DFT results

Crystal; Space group; System; Method; Remark; Result; experimental value
K3CsTe2; P-4m2, tetragonal; -; hybrid DFT (HSE06); -; calculated band gap 2.62 eV; -
ZrCuSn; P63mc; +1.5% biaxial strain in the (0001) plane; DFT (LDA); doubtful; density of states within about 0.2 eV of the Fermi energy 0.367 states/eV per atom; -
LiCdPTe4; I-4; -; optB88-vdW; -; ΘD (elastic) 140.9 K; -
Al2RbKTe4; P2/m, monoclinic; -; DFT (LDA); -; "min. optical phonon freq. at Γ (imag. as negative) 39.82 cm^-1; mean high-frequency relative permittivity 5.847; mean long-wavelength refractive index 2.418"; -
SnPbSeTe; Pmm2, orthorhombic; -; vdW-DF2; -; calculated band gap 0.31 eV; -
Al3InAs2Sb2; R3m, rhombohedral; +1.5% biaxial strain in the (0001) plane; PET-OMAD-S (machine-learned potential); -; mean atomic volume 27.9 A^3/atom; -
IrTaTi2; P4_2/mmc, tetragonal; -; DFT (r2SCAN); -; formation enthalpy -0.60 eV/atom; -
RuSi; P21/c; -; PBEsol+DMFT; -; "largest local d moment surviving at long times in the paramagnet 0.095 Bohr magnetons; largest instantaneous d-shell magnetic moment 1.438 Bohr magnetons; m*/m_band 1.126"; -
Ag3Mo; Pmmm, orthorhombic; -; DFT (LDA); doubtful: it includes the strain energy of another functional's geometry; formation enthalpy 0.45 eV/atom; -
Al5GaN5P; R3, rhombohedral; -; DFT (r2SCAN); -; "directionally averaged hole effective mass (harmonic mean) 0.791 m_0; isotropic shear modulus μ (Hill approximation) 102.3 GPa; modulus of elasticity (Hill average) 256.7 GPa; C11 330.2 GPa; C12 120.4 GPa"; -
CuHg2GaS4; I-42m; -; DFT-PBEsol; -; mean atomic volume 21.6 A^3/atom; -
Zr3C2; C2/m, monoclinic; -; DFT (r2SCAN); -; formation enthalpy -0.94 eV/atom; -
SnIn2Au2Sb; R3m, rhombohedral; -; r2SCAN-L; -; mean atomic volume 25.5 A^3/atom; -
SrLi2I4; C2/m, monoclinic; -; DFT (r2SCAN); -; mean atomic volume 39.6 A^3/atom; -
InScY4N6; Pm, monoclinic; -; DFT (r2SCAN); -; formation enthalpy -1.63 eV/atom; -
ZnCd3Te3S; Pmm2, orthorhombic; -1% uniaxial strain along [001]; Stillinger-Weber (force field); -; mean atomic volume 29.9 A^3/atom; -
SnZnAu2STe3; Cm, monoclinic; -; HISS; doubtful; calculated band gap 0.21 eV; -
Ba2YSbO6; R-3; -; DFT (LDA); -; mean atomic volume 14.4 A^3/atom; -
CaLiScIn; F-43m; -; MS2; -; mean atomic volume 24.6 A^3/atom; -
Co2Pt; Cmcm, orthorhombic; -; r2SCAN+rVV10; -; "density of states within about 0.2 eV of the Fermi energy 0.758 states/eV per atom; spin polarisation near the Fermi level -60.98 %; maximum atom-resolved spin moment 2.047 Bohr magnetons"; -
Sn2ZrS3Se3; P3m1, trigonal; +0.75% uniaxial strain along [11-20]; r2SCAN+D3(BJ); -; calculated band gap 0.84 eV; -
Y4Lu; I4/m, tetragonal; on the lattice of LaY4; hybrid DFT (HSE06); -; density of states within about 0.2 eV of the Fermi energy 1.562 states/eV per atom; -
palladium; -; +0.8% uniaxial strain along [111]; rSCAN; -; "density of states within about 0.2 eV of the Fermi energy 2.165 states/eV per atom; average vF 2.920 10⁵ m/s; isotropically averaged Drude plasma energy 7.319 eV; basal-plane Drude plasma energy ħω_p 7.389 eV; Drude ħω_p (c-axis component) 7.179 eV; directionally averaged resistivity–mean free path product 4.449 10⁻¹⁶ Ω m²"; unstrained Pd (Fm-3m): plasma energy 6.5 eV (crystalline, Drude range up to 0.16 eV, damping 0.16 eV, optical), plasma energy 5.46 eV (Drude fit by eye to infrared optical constants)
AgScS2; P3m1, trigonal; -; DFT (r2SCAN); -; formation enthalpy -1.43 eV/atom; -
In3Ni2; P-3m1, trigonal; -1.6% uniaxial strain along [11-20]; DFT (r2SCAN); -; mean atomic volume 17.5 A^3/atom; unstrained In3Ni2 (P-3m1): volume 17.65 Å³/atom (diffraction)
Al2Ga4PSb5; P3m1, trigonal; -; SevenNet-0 (machine-learned potential); -; "C44 16.42 GPa; Poisson's ratio (Voigt–Reuss–Hill average) 0.324; Vickers hardness HV from an empirical formula 2.721 GPa; longitudinal wave velocity of the polycrystalline aggregate 3.834 km s⁻¹; transverse sound velocity vt of the polycrystalline aggregate 1.956 km s⁻¹; ΘD (elastic) 213.4 K"; -
In5P3SO2; Pmm2, orthorhombic; -; r2SCAN+rVV10; -; mean atomic volume 24.2 A^3/atom; -
Ag4SnIn; P4/mmm; -; DFT-PBEsol; -; formation enthalpy -0.03 eV/atom; -
WHf2N; Immm, orthorhombic; -; optB86b-vdW; -; "density of states within about 0.2 eV of the Fermi energy 0.581 states/eV per atom; average vF 3.217 10⁵ m/s"; -
AlLiK2H6; Fm-3m, cubic; at 4.5 GPa; DFT (r2SCAN); -; "min. optical phonon freq. at Γ (imag. as negative) 180.0 cm^-1; mean high-frequency relative permittivity 3.370; mean long-wavelength refractive index 1.836; refractive index difference ne − no 0.000"; -
InMo2C; P-6m2, hexagonal; -; DFT (r2SCAN); -; mean atomic volume 14.4 A^3/atom; -
HfTa2C2; Immm; -; RPA@r2SCAN; -; formation enthalpy -0.76 eV/atom; -